Relaxed structures from a DFT study of Zn on Pb's site in PbZrO3 (Pbam)

They can include metastable forms and reference structures, such as a clean host or a free molecule. Learned potentials proposed many of the starting structures, and made any amorphous part.

A periodic cell (48 O, 15 Pb, 1 Zn and 16 Zr atoms, charge -1, net moment 1 μB), relaxed in HSE06:
80
Lattice="-5.9157 0 8.2202 5.9157 0 8.2202 0 11.8259 0" pbc="T T T"
O 0.176 2.835 1.756
O -0.179 8.967 1.845
Zr 1.403 4.435 2.03
Zr -1.414 7.358 2.063
O 0.007 5.907 2.161
O -0.023 11.778 2.435
Pb 1.846 7.391 4.046
O -1.291 1.807 4.107
O 1.601 4.105 4.093
O -1.635 7.695 4.11
O 1.337 10.006 4.119
Pb -1.124 10.373 4.123
Pb 1.11 1.489 4.18
Pb -1.842 4.409 4.189
O -2.972 5.926 5.795
O 2.93 5.918 5.828
O -0.001 11.82 5.808
O -2.892 11.774 5.946
O 2.958 0.007 6.02
O -0.052 5.861 6.048
Zr 1.424 4.455 6.145
Zr -1.575 1.462 6.175
Zr 4.398 1.453 6.17
Zr -1.414 7.372 6.162
Zr -4.364 10.411 6.161
Zr 1.563 10.363 6.152
O 0.215 2.79 6.348
O -2.699 3.165 6.272
O -3.153 8.723 6.335
O 3.135 3.061 6.381
O 2.79 8.755 6.417
O -0.174 8.985 6.403
O -1.177 1.212 8.217
O 4.701 1.17 8.218
Pb 1.19 1.57 8.214
Zn -5.092 1.832 8.219
Pb 4.106 4.338 8.216
Pb -1.781 4.403 8.215
O 1.744 4.685 8.217
O -4.092 4.758 8.217
O -1.785 7.096 8.217
O 4.15 7.082 8.218
Pb 1.818 7.474 8.22
Pb -4.158 7.559 8.218
Pb 4.794 10.248 8.22
Pb -1.134 10.266 8.219
O -4.673 10.47 8.217
O 1.185 10.661 8.217
O 2.797 8.761 10.014
O -0.168 8.979 10.027
O 0.221 2.784 10.09
O 3.14 3.067 10.056
O -3.145 8.731 10.094
O -2.693 3.17 10.161
Zr -1.576 1.46 10.258
Zr 4.396 1.452 10.264
Zr 1.422 4.458 10.288
Zr -1.416 7.374 10.273
Zr -4.363 10.408 10.275
Zr 1.562 10.361 10.284
O 2.951 0.013 10.414
O -0.062 5.853 10.383
O -2.899 11.78 10.49
O -2.979 5.932 10.641
O 2.924 5.923 10.605
O -0.007 11.817 10.626
Pb 1.111 1.491 12.243
Pb -1.839 4.408 12.236
O -1.292 1.808 12.327
O 1.599 4.107 12.34
O -1.635 7.696 12.325
O 1.336 10.005 12.316
Pb -1.125 10.374 12.32
Pb 1.844 7.394 12.405
O -0.019 11.781 13.998
O 0.016 5.915 14.275
Zr 1.404 4.433 14.405
Zr -1.413 7.357 14.373
O -0.184 8.972 14.587
O 0.171 2.84 14.681

A periodic cell (48 O, 15 Pb, 1 Zn and 16 Zr atoms, charge -2), relaxed in HSE06:
80
Lattice="-5.9157 0 8.2202 5.9157 0 8.2202 0 11.8259 0" pbc="T T T"
O -0.181 8.983 1.843
O 0.095 2.91 2.019
Zr 1.39 4.419 2.04
Zr -1.409 7.358 2.068
O 0.05 5.955 2.172
O -0.01 11.79 2.43
Pb 1.851 7.346 4.034
O 1.644 4.156 4.119
O -1.63 7.71 4.113
O 1.341 9.996 4.123
Pb -1.152 10.424 4.123
Pb 1.075 1.536 4.187
O -1.336 1.767 4.153
Pb -1.833 4.336 4.189
O -2.965 5.939 5.807
O -0.002 11.822 5.818
O 2.929 5.951 5.866
O -2.865 11.723 5.931
O 2.974 11.825 5.992
O -0.047 5.865 6.074
Zr 1.574 10.379 6.145
Zr -1.597 1.449 6.199
Zr 4.436 1.47 6.208
O -2.689 3.192 6.238
Zr 1.431 4.463 6.158
Zr -1.411 7.373 6.158
Zr -4.366 10.385 6.154
O 0.208 2.802 6.338
O -3.149 8.714 6.343
O 3.128 3.076 6.361
O -0.163 8.979 6.426
O 2.815 8.785 6.452
O -1.11 1.193 8.221
O 4.555 1.25 8.222
Zn -4.387 1.525 8.218
Pb 1.211 1.569 8.218
Pb 4.115 4.285 8.221
Pb -1.792 4.449 8.219
O -4.116 4.743 8.222
O 1.767 4.667 8.221
O -1.787 7.081 8.221
O 4.181 7.087 8.222
Pb -4.162 7.545 8.221
Pb 1.841 7.491 8.225
Pb 4.792 10.243 8.223
Pb -1.115 10.256 8.223
O -4.654 10.436 8.221
O 1.199 10.686 8.222
O 2.817 8.788 9.991
O -0.161 8.977 10.016
O 0.21 2.799 10.107
O 3.13 3.079 10.084
O -3.145 8.719 10.096
Zr -1.596 1.449 10.243
Zr 4.436 1.47 10.235
O -2.685 3.195 10.203
Zr 1.429 4.465 10.284
Zr -1.413 7.373 10.286
Zr -4.365 10.384 10.289
Zr 1.574 10.379 10.299
O -0.053 5.861 10.366
O 2.972 0.001 10.454
O -2.866 11.725 10.509
O -2.97 5.944 10.638
O 2.925 5.953 10.575
O -0.003 11.821 10.627
Pb -1.83 4.334 12.249
Pb 1.075 1.536 12.252
O -1.339 1.767 12.29
O 1.643 4.158 12.323
O -1.63 7.711 12.33
O 1.339 9.994 12.32
Pb -1.154 10.424 12.319
Pb 1.851 7.348 12.418
O -0.009 11.791 14.013
O 0.054 5.96 14.273
O 0.091 2.913 14.427
Zr 1.389 4.419 14.403
Zr -1.409 7.36 14.376
O -0.183 8.984 14.6

A periodic cell (48 O, 15 Pb, 1 Zn and 16 Zr atoms, charge +1, net moment 1 μB), relaxed in HSE06 with forces of up to 0.12 eV/Å left:
80
Lattice="-5.9157 0 8.2202 5.9157 0 8.2202 0 11.8259 0" pbc="T T T"
O 0.286 2.634 1.573
O -0.136 9.005 1.604
Zr 1.392 4.351 1.987
Zr -1.416 7.33 2.045
O -0.034 5.839 2.116
O -0.079 11.758 2.506
Pb 1.835 7.285 4.045
O -1.294 1.869 4.108
O 1.587 4.131 4.067
O -1.614 7.701 4.086
O 1.349 10.011 4.092
Pb 1.173 1.444 4.198
Pb -1.154 10.401 4.175
Pb -1.824 4.383 4.256
O -3.019 5.966 5.838
O 2.874 6.02 5.845
O -0.032 11.811 5.792
O -2.95 0.043 5.945
O 2.884 0.077 5.917
O -0.075 5.841 6.035
Zr 4.376 1.442 6.106
Zr 1.434 4.451 6.145
Zr -4.358 10.446 6.138
Zr -1.537 1.482 6.182
Zr -1.411 7.382 6.154
Zr 1.569 10.353 6.154
O 0.248 2.784 6.34
O 3.199 3.106 6.346
O -2.682 3.186 6.285
O -0.131 8.971 6.406
O -3.121 8.828 6.453
O 2.903 8.863 6.516
O 4.57 0.858 8.216
O -1.205 1.246 8.218
Zn -5.265 1.371 8.217
Pb 1.217 1.558 8.216
Pb -1.718 4.449 8.216
Pb 4.148 4.378 8.214
O 1.765 4.673 8.216
O -4.064 4.752 8.216
O 4.137 6.985 8.217
O -1.734 7.072 8.218
Pb -4.13 7.438 8.221
Pb 1.825 7.483 8.22
Pb -1.146 10.242 8.218
Pb 4.828 10.259 8.221
O 1.201 10.717 8.215
O -4.791 11.149 8.217
O 2.911 8.873 9.911
O -3.117 8.832 9.982
O -0.126 8.968 10.024
O 0.251 2.782 10.095
O 3.201 3.111 10.086
O -2.681 3.189 10.148
Zr 4.376 1.443 10.328
Zr -1.539 1.483 10.252
Zr 1.436 4.452 10.287
Zr -1.409 7.383 10.282
Zr -4.358 10.446 10.295
Zr 1.569 10.354 10.28
O -0.077 5.837 10.397
O -2.952 0.047 10.496
O 2.878 0.084 10.511
O -3.021 5.969 10.595
O 2.869 6.027 10.588
O -0.034 11.81 10.641
Pb 1.174 1.448 12.233
Pb -1.824 4.389 12.178
O -1.292 1.871 12.326
O -1.612 7.699 12.348
O 1.352 10.014 12.341
Pb -1.157 10.403 12.261
O 1.588 4.132 12.366
Pb 1.833 7.285 12.396
O -0.079 11.757 13.925
O -0.032 5.838 14.317
Zr 1.392 4.349 14.447
Zr -1.416 7.331 14.391
O -0.139 9.007 14.833
O 0.286 2.632 14.86

A periodic cell (48 O, 15 Pb, 1 Zn and 16 Zr atoms, charge +2), relaxed in HSE06 with forces of up to 0.11 eV/Å left:
80
Lattice="-5.9157 0 8.2202 5.9157 0 8.2202 0 11.8259 0" pbc="T T T"
O 0.228 2.594 1.507
O -0.087 8.99 1.517
Zr 1.379 4.301 1.966
Zr -1.375 7.316 2.039
O -0.018 5.842 2.117
O -0.107 11.737 2.539
Pb 1.807 7.225 3.987
O -1.373 1.864 4.097
O 1.616 4.21 4.067
O -1.619 7.696 4.069
O 1.37 9.994 4.112
Pb 1.203 1.396 4.227
Pb -1.182 10.383 4.199
Pb -1.788 4.357 4.36
O -0.055 11.819 5.788
O 2.766 0.192 5.857
O -3.007 5.96 5.882
O -2.979 0.046 5.956
O -0.095 5.81 6.042
O 2.786 6.198 5.961
Zr 4.361 1.422 6.075
Zr 1.446 4.429 6.136
Zr -4.378 10.425 6.148
Zr -1.559 1.462 6.188
Zr -1.393 7.383 6.155
Zr 1.554 10.38 6.171
O 0.231 2.806 6.299
O -2.693 3.193 6.265
O 3.199 3.118 6.415
O -3.087 8.833 6.437
O -0.066 8.956 6.4
O 3.181 9.229 6.723
O 4.507 0.493 8.217
Zn -5.318 1.226 8.217
O -1.214 1.256 8.218
Pb 1.224 1.537 8.216
Pb 4.194 4.336 8.216
Pb -1.707 4.496 8.216
O -4.089 4.709 8.217
O 1.749 4.753 8.217
O 4.171 7.017 8.217
O -1.678 7.099 8.218
Pb 1.829 7.231 8.22
Pb -4.115 7.449 8.22
Pb 4.664 10.091 8.216
Pb -1.154 10.199 8.22
O 1.157 10.811 8.216
O -4.781 11.108 8.217
O 3.177 9.226 9.71
O 3.199 3.119 10.019
O -3.086 8.835 9.997
O -0.064 8.953 10.033
O 0.234 2.803 10.137
Zr -1.559 1.463 10.245
O -2.692 3.195 10.171
Zr 1.447 4.429 10.298
Zr -1.393 7.381 10.281
Zr -4.379 10.426 10.285
Zr 1.555 10.379 10.263
Zr 4.36 1.422 10.359
O -0.097 5.807 10.391
O -2.982 0.05 10.484
O -3.009 5.962 10.55
O 2.784 6.199 10.475
O 2.764 0.194 10.572
O -0.057 11.818 10.645
Pb -1.788 4.359 12.076
Pb 1.202 1.398 12.204
Pb -1.185 10.383 12.236
O -1.369 1.867 12.338
O 1.372 9.996 12.322
O 1.616 4.206 12.367
Pb 1.808 7.227 12.45
O -1.619 7.695 12.365
O -0.111 11.732 13.897
O -0.019 5.838 14.318
Zr -1.373 7.316 14.396
Zr 1.379 4.299 14.468
O 0.228 2.591 14.926
O -0.083 8.986 14.92

A periodic cell (48 O, 15 Pb, 1 Zn and 16 Zr atoms), relaxed in DD-RSH-CAM with forces of up to 0.12 eV/Å left:
80
Lattice="-5.9157 0 8.2202 5.9157 0 8.2202 0 11.8259 0" pbc="T T T"
O 0.335 2.663 1.646
O -0.123 8.949 1.723
Zr 1.414 4.393 1.996
Zr -1.374 7.326 2.047
O -0.04 5.814 2.098
O -0.098 11.779 2.463
O -1.282 1.853 4.107
O 1.616 4.131 4.07
Pb 1.911 7.355 4.104
O -1.635 7.668 4.095
O 1.308 10.065 4.092
Pb 1.11 1.479 4.158
Pb -1.851 4.309 4.19
Pb -1.086 10.337 4.166
O -0.043 11.811 5.822
O -3.013 5.977 5.864
O 2.894 5.977 5.873
O -2.977 0.056 5.99
O 2.891 0.054 5.991
Zr 4.352 1.42 6.142
Zr 1.433 4.467 6.137
O -0.038 5.864 6.06
Zr -1.556 1.449 6.168
Zr -1.403 7.341 6.157
Zr -4.385 10.44 6.18
Zr 1.564 10.359 6.154
O 0.257 2.788 6.318
O 3.213 3.125 6.285
O -2.66 3.18 6.272
O 2.818 8.781 6.387
O -0.176 8.982 6.354
O -3.128 8.84 6.451
O 4.56 1.206 8.218
O -1.218 1.349 8.217
Zn -5.292 1.512 8.218
Pb 1.15 1.649 8.216
Pb -1.753 4.339 8.216
Pb 4.103 4.291 8.217
O 1.76 4.548 8.218
O -4.047 4.696 8.218
O 4.147 7.118 8.217
O -1.724 7.154 8.217
Pb -4.084 7.485 8.219
Pb 1.865 7.536 8.219
Pb -1.135 10.155 8.218
Pb 4.75 10.197 8.218
O 1.206 10.566 8.216
O -4.81 11.05 8.217
O -3.126 8.843 9.983
O 2.822 8.785 10.043
O 0.26 2.786 10.119
O -0.174 8.979 10.076
O 3.215 3.128 10.153
O -2.658 3.183 10.161
Zr -1.557 1.449 10.266
Zr 4.35 1.418 10.292
Zr 1.432 4.469 10.297
Zr -1.404 7.342 10.278
Zr -4.386 10.439 10.254
Zr 1.563 10.357 10.28
O -2.982 0.06 10.446
O 2.887 0.057 10.441
O -0.043 5.861 10.374
O -3.015 5.977 10.571
O 2.89 5.98 10.561
O -0.045 11.81 10.613
Pb -1.852 4.314 12.238
Pb 1.11 1.482 12.27
O -1.282 1.853 12.327
Pb 1.912 7.353 12.342
O -1.636 7.667 12.34
O 1.308 10.065 12.341
Pb -1.086 10.34 12.275
O 1.616 4.133 12.364
O -0.098 11.777 13.969
O -0.038 5.815 14.335
Zr 1.415 4.391 14.439
Zr -1.372 7.326 14.388
O -0.124 8.949 14.709
O 0.333 2.663 14.79

A periodic cell (48 O, 15 Pb, 1 Zn and 16 Zr atoms, charge -1, net moment 1 μB), relaxed in DD-RSH-CAM with forces of up to 0.17 eV/Å left:
80
Lattice="-5.9157 0 8.2202 5.9157 0 8.2202 0 11.8259 0" pbc="T T T"
O 0.189 2.837 1.81
O -0.199 8.969 1.884
Zr 1.389 4.457 2.035
O 0.011 5.911 2.145
Zr -1.415 7.331 2.067
O -0.03 11.764 2.385
Pb 1.881 7.459 4.009
O -1.281 1.789 4.112
O 1.632 4.128 4.095
O -1.659 7.67 4.108
O 1.314 10.034 4.115
Pb -1.079 10.314 4.103
Pb 1.085 1.563 4.218
Pb -1.873 4.333 4.21
O -2.963 5.917 5.838
O -0.001 0.003 5.852
O 2.928 5.925 5.915
O 2.961 0.009 6.039
O -2.902 11.776 5.987
Zr 1.428 4.493 6.141
O -0.041 5.87 6.068
Zr -1.572 1.43 6.168
Zr 4.402 1.435 6.171
O -2.692 3.149 6.248
Zr -1.408 7.342 6.164
Zr -4.363 10.428 6.153
Zr 1.569 10.395 6.153
O 0.23 2.798 6.294
O 3.148 3.057 6.337
O -3.182 8.713 6.272
O 2.777 8.767 6.375
O -0.197 8.989 6.356
O 4.674 1.308 8.219
O -1.19 1.355 8.217
Pb 1.156 1.681 8.214
Zn -5.092 1.892 8.219
Pb 4.067 4.238 8.217
Pb -1.837 4.292 8.215
O 1.718 4.521 8.217
O -4.108 4.653 8.217
O -1.77 7.247 8.217
O 4.18 7.229 8.217
Pb -4.129 7.637 8.218
Pb 1.867 7.559 8.218
Pb 4.811 10.146 8.218
Pb -1.094 10.166 8.218
O -4.654 10.338 8.217
O 1.198 10.534 8.217
O 0.233 2.795 10.144
O 3.151 3.061 10.101
O 2.78 8.771 10.054
O -0.193 8.987 10.074
O -2.688 3.152 10.187
O -3.177 8.717 10.159
Zr -1.574 1.427 10.264
Zr 4.4 1.432 10.263
Zr 1.425 4.497 10.292
Zr -1.41 7.345 10.272
Zr -4.363 10.425 10.283
Zr 1.568 10.392 10.283
O 2.955 0.011 10.395
O -0.048 5.866 10.364
O -2.908 11.779 10.448
O 2.928 5.924 10.515
O -0.002 0.003 10.582
O -2.967 5.92 10.597
Pb 1.087 1.564 12.201
Pb -1.868 4.336 12.215
O -1.282 1.79 12.322
O 1.631 4.13 12.338
O -1.659 7.672 12.327
O 1.314 10.033 12.32
Pb -1.078 10.316 12.344
Pb 1.878 7.462 12.446
O -0.029 11.763 14.05
O 0.016 5.915 14.289
Zr 1.39 4.454 14.399
Zr -1.414 7.328 14.37
O -0.202 8.97 14.546
O 0.186 2.839 14.629

A periodic cell (48 O, 15 Pb, 1 Zn and 16 Zr atoms, charge -2), relaxed in DD-RSH-CAM:
80
Lattice="-5.9157 0 8.2202 5.9157 0 8.2202 0 11.8259 0" pbc="T T T"
O 0.037 2.984 2.136
Zr 1.403 4.417 2.056
Zr -1.412 7.311 2.101
O -0.187 8.984 2.061
O 0.081 5.985 2.151
O -0.048 11.797 2.33
Pb 1.819 7.472 3.757
Pb -1.765 4.09 4.053
O 1.735 4.39 4.122
O -1.68 7.563 4.128
O 1.313 10.106 4.123
Pb -1.082 10.213 4.135
O -1.371 1.739 4.152
Pb 1.104 1.524 4.368
O 0.01 0.06 5.888
O -2.88 11.72 6.031
O 2.906 0.071 6.055
O 3.161 3.104 6.111
Zr 1.469 4.508 6.148
O -2.988 6.029 6.129
Zr -1.605 1.393 6.187
Zr 4.453 1.41 6.189
O 0.248 2.813 6.173
O -2.714 3.151 6.204
O 0.015 5.897 6.226
Zr -1.368 7.303 6.167
O -3.207 8.732 6.186
O -0.22 9.042 6.244
Zr -4.408 10.436 6.175
Zr 1.58 10.381 6.17
O 2.967 5.952 6.359
O 2.845 8.835 6.384
Zn -4.482 1.499 8.225
O -1.193 1.553 8.222
O 4.377 1.655 8.222
Pb 1.176 1.758 8.216
Pb 4.125 4.085 8.212
Pb -1.887 4.216 8.217
O 1.707 4.153 8.222
O -4.189 4.524 8.222
Pb -4.063 7.533 8.218
Pb 1.957 7.486 8.216
O -1.67 7.565 8.222
O 4.395 7.57 8.223
Pb 4.737 9.917 8.219
Pb -1.123 10.043 8.22
O -4.658 10.164 8.22
O 1.179 10.443 8.221
O 2.967 5.95 10.092
O 2.845 8.835 10.061
O -2.713 3.152 10.242
O 0.013 5.895 10.217
O -0.222 9.043 10.198
Zr -1.605 1.396 10.256
Zr 4.45 1.412 10.252
O 0.248 2.811 10.273
O 3.158 3.1 10.339
Zr 1.469 4.507 10.293
O -2.991 6.032 10.318
Zr -1.369 7.303 10.276
O -3.206 8.735 10.257
Zr -4.407 10.438 10.265
Zr 1.58 10.378 10.271
O 2.903 0.073 10.393
O -2.876 11.718 10.413
O 0.008 0.057 10.561
Pb 1.113 1.522 12.066
O -1.374 1.739 12.293
O 1.732 4.392 12.322
O -1.678 7.563 12.315
O 1.312 10.1 12.319
Pb -1.084 10.22 12.298
Pb -1.763 4.088 12.384
Pb 1.822 7.469 12.682
O -0.047 11.795 14.114
O 0.033 2.988 14.313
O 0.081 5.985 14.296
Zr -1.411 7.313 14.341
Zr 1.403 4.417 14.386
O -0.188 8.983 14.387

A periodic cell (48 O, 15 Pb, 1 Zn and 16 Zr atoms, charge +1, net moment 1 μB), relaxed in DD-RSH-CAM with forces of up to 0.10 eV/Å left:
80
Lattice="-5.9157 0 8.2202 5.9157 0 8.2202 0 11.8259 0" pbc="T T T"
O 0.275 2.669 1.587
O -0.183 9.044 1.643
Zr 1.382 4.378 1.988
Zr -1.424 7.319 2.035
O -0.01 5.87 2.091
O -0.062 11.781 2.488
Pb 1.892 7.343 4.021
O -1.299 1.846 4.108
O 1.616 4.148 4.062
O -1.631 7.666 4.091
O 1.312 10.047 4.092
Pb 1.134 1.47 4.238
Pb -1.091 10.365 4.168
Pb -1.86 4.336 4.258
O -0.027 11.824 5.808
O -3.001 5.962 5.866
O 2.911 5.971 5.877
O -2.945 0.044 5.989
O 2.904 0.043 5.964
Zr 4.372 1.423 6.102
Zr 1.439 4.472 6.137
O -0.049 5.855 6.057
Zr -4.344 10.46 6.133
Zr -1.541 1.464 6.179
Zr -1.389 7.354 6.157
Zr 1.579 10.35 6.16
O 0.259 2.787 6.297
O -2.678 3.182 6.279
O 3.195 3.076 6.351
O -3.168 8.808 6.394
O 2.819 8.788 6.431
O -0.176 8.995 6.37
O 4.621 0.875 8.217
O -1.203 1.347 8.218
Zn -5.269 1.469 8.217
Pb 1.191 1.649 8.217
Pb 4.1 4.348 8.215
Pb -1.759 4.383 8.217
O 1.743 4.571 8.217
O -4.059 4.715 8.217
O 4.119 7.049 8.217
O -1.738 7.168 8.217
Pb -4.084 7.449 8.219
Pb 1.836 7.528 8.219
Pb -1.114 10.18 8.218
Pb 4.914 10.318 8.217
O 1.204 10.609 8.216
O -4.788 11.092 8.217
O -3.166 8.811 10.039
O 2.821 8.793 9.999
O 0.261 2.786 10.138
O 3.197 3.079 10.084
O -0.175 8.993 10.061
O -2.677 3.185 10.153
Zr 4.371 1.423 10.331
Zr -1.542 1.464 10.255
Zr 1.439 4.473 10.296
Zr -1.39 7.355 10.279
Zr 1.578 10.35 10.274
Zr -4.344 10.46 10.3
O -2.948 0.047 10.449
O -0.051 5.854 10.376
O 2.901 0.047 10.467
O -0.029 -0.001 10.625
O -3.003 5.963 10.567
O 2.908 5.975 10.557
Pb 1.134 1.473 12.193
Pb -1.86 4.341 12.175
O -1.298 1.847 12.326
O -1.631 7.665 12.343
O 1.313 10.048 12.341
Pb -1.09 10.369 12.267
O 1.616 4.147 12.371
Pb 1.892 7.342 12.42
O -0.063 11.779 13.944
O -0.008 5.87 14.342
Zr 1.383 4.378 14.445
Zr -1.423 7.319 14.4
O 0.275 2.668 14.846
O -0.183 9.042 14.792

A periodic cell (48 O, 15 Pb, 1 Zn and 16 Zr atoms, charge +2), relaxed in DD-RSH-CAM with forces of up to 0.11 eV/Å left:
80
Lattice="-5.9157 0 8.2202 5.9157 0 8.2202 0 11.8259 0" pbc="T T T"
O 0.195 2.61 1.508
O -0.138 9.037 1.524
Zr 1.355 4.281 1.96
Zr -1.349 7.291 2.036
O 0.022 5.855 2.107
O -0.103 11.766 2.523
Pb 1.886 7.226 3.938
O -1.424 1.841 4.103
O 1.665 4.248 4.058
O -1.602 7.669 4.07
O 1.316 10.05 4.117
Pb -1.107 10.355 4.19
Pb 1.202 1.366 4.28
Pb -1.828 4.327 4.373
O -0.064 0.025 5.798
O 2.738 0.199 5.886
O -2.957 5.959 5.906
O -2.988 0.054 5.979
O 2.842 6.172 5.984
Zr 4.358 1.401 6.059
Zr 1.457 4.434 6.132
O -0.04 5.848 6.076
Zr -1.579 1.444 6.181
Zr -1.354 7.363 6.155
Zr -4.383 10.441 6.174
Zr 1.554 10.38 6.181
O 0.227 2.83 6.265
O -2.708 3.194 6.275
O 3.19 3.1 6.42
O -3.137 8.816 6.382
O -0.1 8.996 6.386
O 3.138 9.225 6.738
O 4.525 0.425 8.217
Zn -5.339 1.185 8.217
O -1.23 1.339 8.218
Pb 1.17 1.554 8.216
Pb 4.148 4.289 8.216
Pb -1.754 4.439 8.216
O -4.092 4.676 8.217
O 1.763 4.735 8.217
O 4.199 7.073 8.217
O -1.681 7.205 8.217
Pb 1.878 7.202 8.221
Pb -4.057 7.454 8.22
Pb 4.612 10.048 8.216
Pb -1.145 10.164 8.219
O 1.128 10.807 8.217
O -4.731 11.096 8.217
O 3.135 9.22 9.697
O 3.19 3.101 10.013
O -0.099 8.994 10.047
O -3.136 8.818 10.051
O 0.229 2.828 10.171
O -2.707 3.196 10.161
Zr -1.58 1.444 10.253
Zr 1.458 4.434 10.303
Zr -1.354 7.362 10.281
Zr -4.383 10.441 10.26
Zr 1.554 10.379 10.253
Zr 4.358 1.401 10.374
O -0.042 5.845 10.357
O -2.991 0.056 10.46
O 2.737 0.2 10.543
O -2.958 5.96 10.527
O 2.84 6.174 10.45
O -0.066 0.024 10.636
Pb -1.828 4.328 12.062
Pb 1.201 1.368 12.15
Pb -1.108 10.354 12.244
O -1.42 1.844 12.331
O 1.317 10.051 12.316
O 1.665 4.244 12.376
O -1.601 7.667 12.364
Pb 1.888 7.23 12.5
O -0.105 11.762 13.912
O 0.021 5.852 14.327
Zr -1.347 7.289 14.399
Zr 1.356 4.28 14.475
O 0.196 2.608 14.926
O -0.134 9.032 14.911

A periodic cell (48 O, 16 Pb and 16 Zr atoms), relaxed in DD-RSH-CAM with forces of up to 0.12 eV/Å left:
80
Lattice="-5.9157 0 8.2202 5.9157 0 8.2202 0 11.8259 0" pbc="T T T"
O 0.214 2.844 2.009
O 0.01 5.93 1.999
O -0.219 9.017 2.033
Zr 1.414 4.502 2.075
Zr -1.413 7.345 2.076
O 0 0.001 2.386
O -1.303 1.757 4.116
Pb -1.803 4.093 4.106
O 1.75 4.45 4.11
O -1.737 7.391 4.113
Pb 1.81 7.747 4.085
O 1.316 10.087 4.11
Pb -1.076 10.339 4.091
Pb 1.09 1.51 4.173
O 0.015 0.019 5.823
O -2.943 0.001 6.12
O 2.953 0.021 6.09
O -2.727 3.105 6.142
O 3.187 3.104 6.137
Zr 1.422 4.503 6.145
Zr -1.406 7.348 6.145
O -3.181 8.736 6.136
O 2.747 8.746 6.136
Zr -1.548 1.431 6.187
Zr 4.39 1.429 6.18
O 0.242 2.819 6.18
O 0.006 5.921 6.235
O -0.215 9.018 6.201
Zr -4.368 10.422 6.184
Zr 1.553 10.408 6.185
O -2.952 5.924 6.507
O 2.968 5.914 6.527
O -1.195 1.488 8.221
O 4.696 1.47 8.221
Pb -4.767 1.846 8.217
Pb 1.169 1.83 8.216
O -4.26 4.18 8.222
O 1.639 4.166 8.22
Pb -1.878 4.437 8.212
Pb 4.047 4.421 8.185
Pb -4.026 7.423 8.208
Pb 1.893 7.416 8.22
O -1.64 7.673 8.222
O 4.283 7.674 8.222
Pb -1.151 10.007 8.219
Pb 4.77 10.009 8.221
O -4.699 10.349 8.221
O 1.222 10.376 8.22
O -2.948 5.921 9.946
O 2.966 5.919 9.926
O 0.009 5.923 10.207
O -0.218 9.022 10.244
O -2.941 -0.001 10.325
Zr -1.55 1.432 10.252
Zr 4.387 1.436 10.258
O 0.242 2.818 10.27
O -2.73 3.102 10.305
O 3.175 3.094 10.326
Zr 1.43 4.506 10.291
Zr -1.408 7.342 10.294
O -3.179 8.74 10.314
O 2.746 8.749 10.307
Zr -4.366 10.418 10.256
Zr 1.554 10.407 10.254
O 2.955 0.019 10.355
O 0.016 0.021 10.623
Pb 1.094 1.518 12.243
O -1.306 1.758 12.327
Pb -1.801 4.094 12.322
O 1.746 4.454 12.333
O -1.734 7.389 12.33
Pb 1.81 7.748 12.347
O 1.317 10.088 12.332
Pb -1.075 10.336 12.332
O -0.001 -0.001 14.066
O 0.213 2.848 14.443
Zr 1.414 4.501 14.364
Zr -1.413 7.353 14.364
O -0.214 9.011 14.412
O 0.002 5.925 14.457
